Calculated properties

Y2C (yttrium hypocarbide), film with its surfaces parallel to the (10-11) planes, ≈9 Å thick, Y → Lu substitution at the outermost Y sites by r2SCAN → electron work function 3.0 eV
InGa7AsSb7 in R3m, neutral Sb vacancy (site 1 of 7), 48-atom cell by PBEsol → mean outward NN displacement Δr around the defect -0.698 Å, maximum host-atom displacement 1.694 Å
monoclinic Zr8C4O3 in C2/m, monoclinic, neutral H in an interstitial position, 30-site supercell, all Δμ = 0 relative to the elemental phases by LDA (remark: doubtful: it includes the strain energy of another functional's geometry) → defect formation enthalpy ΔHf -0.9 eV
Fe12SiGe3 in Pm-3m by SevenNet-0 (machine-learned potential) → formation enthalpy -0.2 eV/atom
melilite-type distrontium magnesium disilicate, Lu-on-Sr substitution, 1 out of 8 by r2SCAN (remark: doubtful) → substitution energy 2.2 eV
cubic Ti3Pt in Pm-3n, cubic, As-on-Ti substitution, 1 out of 24 by PBEsol → substitution energy -0.3 eV
tetragonal MgAgZn2 (100) in I-4m2, tetragonal, d_slab = 6.1 Å by HSE06 (remark: doubtful: the cell's symmetry or starting geometry may have kept it from a lower structure) → electron work function 4.0 eV
tetragonal Ir2CuZn in P4mm, tetragonal, neutral Zn antisite on the Ir site (next to 8 Ir and 4 Zn), 32-site supercell by r2SCAN → DOS within ~0.4 eV of EF 0.637 states/eV per atom
tetragonal WPt6Ag in P4/mmm, tetragonal by MS-PBEl → DOS within ~0.4 eV of EF 0.685 states/eV per atom
monoclinic ordered Cd0.5Hg0.5Se0.25Te0.75 in Pm, monoclinic by MS0 (remark: doubtful: it includes the strain energy of another functional's geometry) → formation enthalpy -0.3 eV/atom
hexagonal Mn4AlSnC2 (11-20) in P-6m2, hexagonal, d_slab = 4.4 Å by PBEsol (remark: not the ground state) → mean nearest-neighbour distance 2.066 Å, z_max − z_min of the slab's atomic positions 3.319 Å, minimum interatomic distance 1.840 Å
K5F4Cl in R-3m, Ba substituting for K (site 2 of 3), 1 in 15 by r2SCAN → length of lattice vector a 3.945 Å, unit cell dimension c 48.78 Å, average distance from the dopant site to its 6 nearest neighbors 2.836 Å, relative change in volume per atom 4.976 %
monoclinic ordered Ba2AuAs0.5P0.5 in P2/m, monoclinic, neutral Cu in an interstitial position, 32-site supercell by HSE06 → calculated widest band gap in the vicinity of the Fermi level 0.842 eV, calculated gap between the highest occupied and lowest unoccupied levels 0.000 eV
tetragonal MgTi in P4/nmm, tetragonal, Sn-on-Mg substitution, 1 out of 18 by HSE06 → DOS within ~0.4 eV of EF 0.475 states/eV per atom
trigonal Ir2Al3 in P-3m1, trigonal by OFR2 → DOS within ~0.4 eV of EF 0.482 states/eV per atom
trigonal Sc3HfC2S2 in P3m1, trigonal by HSE06 → DOS within ~0.2 eV of EF 0.215 states/eV per atom
Ca2Au4InAl3 in P-4m2, neutral In-on-Au antisite (site 1 of 3), 30-atom cell by r2SCAN → mean outward NN displacement Δr around the defect 0.167 Å, maximum host-atom displacement 0.175 Å
orthorhombic TeSO4 in Ima2, orthorhombic by PBEsol → strong-absorption onset (α = 10 μm⁻¹) 3.271 eV, optical reflectivity at a wavelength of 589 nm 16.43 %, n at 589 nm 2.364, extinction coefficient k at 589 nm 0.000, n at 193 nm 1.880, extinction coefficient k at 193 nm 1.031
PbNbO3 in Pm-3m, neutral O vacancy, 40-atom cell by r2SCAN → DOS within ~0.4 eV of EF 0.282 states/eV per atom
monoclinic TiMnO4 in P21/c, monoclinic, neutral Ti vacancy, 36-site supercell by vdW-DF-C09 → total magnetization of the cell 3.947 μB, highest spin moment of any atom 2.429 μB
rhombohedral SnS2 (stannic sulfide) in R-3m, rhombohedral, Ag-on-Sn substitution (site 1 of 2), 1 out of 12 by HSE06 → calculated widest band gap in the vicinity of the Fermi level 0.514 eV, calculated gap between the highest occupied and lowest unoccupied levels 0.000 eV; vs measured: undoped SnS2 (2H polytype, hexagonal layered, P-3m1): band gap = 2.25 eV (single crystal, 300 K, FTIR optical absorption)
hexagonal V3Pd4 in P6/mmm, hexagonal, neutral vanadium antisite on the Pd site (14-fold site), 28-site supercell by r2SCAN → mean outward NN displacement Δr around the defect -0.023 Å, maximum host-atom displacement 0.069 Å
rhombohedral Pt3GaO8 in R-3m, rhombohedral, Si-on-Ga substitution, 1 out of 4 by HSE03 → DOS within ~0.4 eV of EF 0.446 states/eV per atom
tetragonal Hf4MoGe3 in I4/mcm, tetragonal by r2SCAN → length of lattice vector a 10.42 Å, unit cell dimension c 5.272 Å, theoretical density 11.93 g cm⁻³, mean nearest-neighbour distance 2.710 Å, minimum interatomic distance 2.636 Å
rhombohedral ThOHCl in R-3m, rhombohedral, nanosheet, 2 layers thick by rVV10 → reciprocal of the direction-averaged inverse hole effective mass 3.250 mₑ
ZrCoSi3 in Cmmm, neutral Si vacancy (site 3 of 3), 50-atom cell, from the pure elements by PBEsol → defect formation enthalpy ΔHf 2.6 eV
MnCo4Al5 in P4/mmm by PBEsol (remark: without LO-TO splitting) → top zone-centre optical mode 417 cm⁻¹
AuCu3-type YbSn3 (111), d_slab = 5.3 Å by BEEF-vdW (remark: doubtful: it includes the strain energy of another functional's geometry) → surface formation energy 0.5 J m⁻²
ScTiNi in Pnma by PBEsol → θD from elastic constants 369.1 K
matlockite-type BaFI (100), d_slab = 11.5 Å by r2SCAN → electron affinity χ 1.0 eV
orthorhombic Nb14PtSn in Cmmm, orthorhombic by HSE06 → DOS within ~0.4 eV of EF 0.802 states/eV per atom
trigonal CV2 in P-3m1, trigonal, Sb-on-vanadium substitution, 1 out of 18 by LDA → DOS within ~0.4 eV of EF 0.577 states/eV per atom